crystal & symmetry & case & theory & remark & result & experimental value \\
\hline
zinc metastannate (ZnSnO$_{3}$) & #12 & - & PET-MAD-S 1.6 (machine-learned potential) & - & volume 12.2 Å³ per atom & - \\
stishovite (silica) & #136 & uniaxial strain ∥ [110]: +2.4% & DFT (PBE) & - & lowest optical phonon at the zone centre (negative if imaginary) 226.1 cm⁻¹; mean electronic relative permittivity 3.485 & unstrained SiO2 (amorphous): electronic permittivity = 2.1 \\
Nb2 O8 Ru1 V1 & #71 & -2% (001) biaxial strain & DFT (PBEsol) & doubtful & density of states within about 0.4 eV of the Fermi level 0.499 states/eV per atom; spin polarisation near the Fermi level 51.63 %; largest spin moment on one atom 0.932 μB; energy relative to the unstrained cell 17.46 meV/atom; mean in-plane stress, positive in tension -12.80 GPa & - \\
Hf2 La1 Na1 O6 & #225 & - & DFT (PBE) & - & lattice constant a 8.216 Å; density 7.363 g/cm³; mean distance to the nearest neighbour 2.224 Å & - \\
Mo1 Nb1 & #65 & +3% (100) biaxial strain & DFT (PBEsol) & - & lattice constant a 3.126 Å; lattice constant b 4.683 Å; lattice constant c 4.615 Å; density 9.283 g/cm³; mean distance to the nearest neighbour 2.787 Å; shortest distance from Nb to its first shell of neighbours 2.787 Å & - \\
sodium fluoride (NaF) & #194 & - & GW (G0W0@PBEsol) & - & calculated smallest direct gap 9.924 eV & NaF (Fm-3m): band gap = 11.0 eV \\
Mo2 S7 Te1 V2 & #156 & - & DFT-LDA & doubtful: it includes the strain energy of another functional's geometry & energy of formation -0.94 eV per atom & - \\
Ba3Au2 & R-3 & -1% biaxial strain in the (0001) plane & DFT-LDA & - & calculated band gap 0.00 eV & - \\
C15 ZrV2 & Fd-3m & -2.4% biaxial strain in the (001) plane & PET-OMAD-S (machine-learned potential) & - & volume 15.8 Å³ per atom & unstrained ZrV2 (Fd-3m): volume = 17.23 Å³/atom (diffraction) \\
Pt1 Se1 Te1 & - & 2D sheet & DFT (PBEsol) & - & mean distance to the nearest neighbour 2.578 Å; height between the outermost atoms 2.671 Å; lattice constant a 3.838 Å; mean distance from the Pt site to its 6 nearest neighbours 2.587 Å & - \\
C2 Cr1 Ti1 & #123 & - & SCAN & not the ground state & density of states within about 0.2 eV of the Fermi level 0.446 states/eV per atom; mean Fermi velocity 3.196 10⁵ m/s; spin polarisation near the Fermi level 66.43 %; largest spin moment on one atom 1.996 μB & - \\
Hf3 S3 Se1 Te2 & #157 & +2% strain along [11-20], no Poisson relaxation & PBE+D3(BJ) & - & energy relative to the unstrained cell 2.857 meV/atom; uniaxial stress, positive in tension 2.043 GPa & - \\
scandium tantalate (ScTaO$_{4}$) & #115 & - & DFT (PBE) & - & energy of formation -3.04 eV per atom & - \\
As2 Ga3 Sb1 & #156 & - & DFT (PBE) & doubtful: the k-mesh, or the interpolation on it, may be too coarse & longitudinal speed of sound in a polycrystal 4.321 km/s; transverse speed of sound in a polycrystal 2.431 km/s; elastic Debye temperature 271.9 K & - \\
tausonite (STO) & - & +1.6% (001) biaxial strain & PET-OMAD-S (machine-learned potential) & - & energy relative to the unstrained cell 6.589 meV/atom; mean in-plane stress, positive in tension 5.443 GPa & - \\
Ge1 N4 Si2 & #11 & uniaxial strain ∥ [010]: +1.6% & DFT (PBEsol) & - & uniaxial stress, positive in tension 6.879 GPa & - \\
CeY & R-3m & - & DFT (PBE) & - & lattice constant a 3.511 Å; lattice constant c 17.34 Å; density 6.163 g/cm³; mean distance to the nearest neighbour 3.511 Å & - \\
Sn3Si5 & Cmm2 & +1% uniaxial strain along [100] & DFT-LDA & - & volume 24.1 Å³ per atom & - \\
cubic perovskite PZO & - & - & SevenNet-0 (machine-learned potential) & - & energy of formation -2.41 eV per atom & - \\
CdS & P63/mmc & +3% biaxial strain in the (11-20) plane & PET-OMat-S (machine-learned potential) & - & volume 21.8 Å³ per atom & unstrained CdS (F-43m): volume = 24.81 Å³/atom (diffraction) \\
MoReS4 & - & sheet & DFT-LDA & - & work function 4.70 eV & - \\
beta-Ag2Te & P21/c & +1.5% shear strain between [010] and [100] & PET-OMAD-S (machine-learned potential) & - & energy relative to the unstrained cell 0.260 meV/atom; shear stress 0.255 GPa & - \\
Fe1 O3 Sb1 & #161 & +0.5% (0001) biaxial strain & revTPSS & - & net moment 0.00 μB per atom & - \\
Y2Mg3Ag5 & Amm2 & - & SCAN & doubtful: it includes the strain energy of another functional's geometry & energy of formation -0.15 eV per atom & - \\